Calculated properties

Within r2SCAN+D3(BJ), orpiment (As2S3) (P21/c) is found to have a lattice constant a of 4.281 Å, a lattice constant b of 9.608 Å, a lattice constant c of 12.17 Å, a density of 3.475 g/cm³, a mean distance to the nearest neighbour of 2.265 Å and a β of the conventional cell of 110.1 °. In the lab, As2S3 (P21/c) shows a = 4.22, b = 9.57, c = 11.46 Å (monoclinic layered orpiment, powder XRD, on the paper's own axes) and a density of 3.49 g/cm³ (auripigment (orpiment)).

Within r²SCAN, In$_2$B$_2$PAs$_3$ (Cm, No. 8) is found to have a lattice constant a of 13.73 Å, a lattice constant b of 3.756 Å, a lattice constant c of 6.755 Å, a density of 5.343 g/cm³, a mean distance to the nearest neighbour of 2.215 Å and a β of the conventional cell of 115.2 °.